Computed values

## cubic vanadium cobalt germanide (VCoGe) (space group P$\bar{4}$3m)
r2SCAN results
atomic volume: 14.1 Å³/atom

## rhombohedral Sn$_{2}$Ge$_{5}$Te$_{7}$ (space group R$\bar{3}$m), uniaxial strain ∥ [0001]: -1%
r2SCAN results
atomic volume: 28.1 Å³/atom

## tetragonal V-Au compound VAu (space group P4/mmm)
WC results
atomic volume: 15.0 Å³/atom

## tetragonal tin germanide (Sn$_{3}$Ge) (space group I$\bar{4}$2d)
HSE06 results
atomic volume: 25.1 Å³/atom

## rhombohedral lithium calcium silver chloride (LiCa$_{2}$AgCl$_{6}$) (space group R3), pressurized to 1.5 GPa
HSE06 results
atomic volume: 23.9 Å³/atom

## monoclinic VMo$_{3}$S$_{7}$Se (space group Cm), uniaxial strain ∥ [001]: -2%
rVV10 results
atomic volume: 18.4 Å³/atom

## monoclinic CaO$_{6}$Br$_{2}$ (space group C2/c)
PBEsol results
atomic volume: 14.9 Å³/atom

## La2SbSe (space group P4/mmm)
SevenNet-0 (machine-learned potential) results
atomic volume: 32.1 Å³/atom

## rhombohedral nickel copper fluoride (NiCuF$_{6}$) (space group R$\bar{3}$)
PBEsol results
atomic volume: 11.0 Å³/atom

## GeO2 (space group Pa-3)
vdW-DF3-opt1 results
atomic volume: 8.6 Å³/atom
expt.: GeO2 (P42/mnm): volume = 9.26 Å³/atom (diffraction)

## PbSn4Se5 (space group C2/m), +2.4% biaxial strain in the (001) plane
r2SCAN results
atomic volume: 28.6 Å³/atom

## tetragonal Lu$_{2}$Fe$_{2}$O$_{3}$Se$_{2}$ (space group I4/mmm)
PBEsol results
atomic volume: 14.6 Å³/atom

## Y2ZnSnO6 (space group C2/m)
SevenNet-l3i5+D3(BJ) (machine-learned potential) results
atomic volume: 12.6 Å³/atom

## Tl2MgBr2Cl2 (space group I4/mmm)
r2SCAN+SOC results
atomic volume: 29.3 Å³/atom

## tetragonal calcium lanthanum selenide (CaLaSe$_{2}$) (space group P4/mmm), ε$_{biax}$ = -1.5% in the (001) plane
HSE06 results
atomic volume: 26.5 Å³/atom

## hexagonal silicon(IV) oxide (space group P6$_{2}$22), uniaxial strain ∥ [0001]: +0.8%
optB88-vdW results
atomic volume: 13.8 Å³/atom
expt.: unstrained SiO2 (P6222): volume = 13.23 Å³/atom (diffraction)

## orthorhombic Ge$_{2}$Te (space group Cmcm)
LDA results
atomic volume: 26.3 Å³/atom

## Hf2TiPd2Ni2Sb4 (space group Pm)
PET-OMat-S (machine-learned potential) results
atomic volume: 19.5 Å³/atom

## cubic rhodium nickel platinum germanide (Rh$_{4}$Ni$_{3}$PtGe$_{4}$) (space group P$\bar{4}$3m), pressurized to 9 GPa
HSE06 results
atomic volume: 14.0 Å³/atom

## monoclinic calcium cobalt oxide (Ca$_{2}$CoO$_{3}$) (space group C2/m)
PET-OMat-S (machine-learned potential) results
remark: not the ground state
atomic volume: 12.7 Å³/atom
expt.: Ca2CoO3 (Cm): volume = 19.71 Å³/atom (diffraction)

## orthorhombic hafnium titanium nitride (HfTi$_{2}$N$_{2}$) (space group Immm)
r2SCAN+SOC results
atomic volume: 12.3 Å³/atom

## SnCl3Br (space group Pmn21), at 2 GPa
rev-vdW-DF2 results
atomic volume: 27.9 Å³/atom

## BaZn2As2 (space group P-3m1), -1% biaxial strain in the (0001) plane
PBEsol results
atomic volume: 23.1 Å³/atom
expt.: unstrained BaZn2As2 (Pnma): volume = 23.19 Å³/atom (diffraction)

## triclinic C$_{8}$H$_{6}$Cl$_{4}$ (space group P$\bar{1}$)
SevenNet-0+D3(BJ) (machine-learned potential) results
atomic volume: 12.4 Å³/atom

## ZrW2AlC2 (space group P63/mmc)
SevenNet-l3i5 (machine-learned potential) results
atomic volume: 13.4 Å³/atom

## rhombohedral chromium aluminium carbide (space group R3m)
r2SCAN results
atomic volume: 10.9 Å³/atom

## monoclinic nickel palladium germanide (NiPd$_{3}$Ge$_{4}$) (space group Pm)
SevenNet-l3i5 (machine-learned potential) results
atomic volume: 15.9 Å³/atom

## Pb2SnS2Te (space group P3m1)
r2SCAN results
atomic volume: 28.4 Å³/atom

## C6H11Cl3O2 (space group P21/c), at 4 GPa
LDA results
atomic volume: 8.0 Å³/atom
expt.: C6H11Cl3O2 (P21/c) at ambient pressure: volume = 11.32 Å³/atom (223 K, diffraction)

## orthorhombic Cu$_{4}$CdHgSn$_{2}$Te$_{8}$ (space group Amm2), pressurized to 8 GPa
PBEsol results
atomic volume: 26.3 Å³/atom

## orthorhombic Ru-Cu-Al compound RuCuAl$_{2}$ (space group Imm2)
MACE-MPA-0 (machine-learned potential) results
atomic volume: 13.7 Å³/atom

## cubic chromium gallium phosphide (Cr$_{6}$GaP) (space group Pm$\bar{3}$)
HSEsol results
atomic volume: 10.8 Å³/atom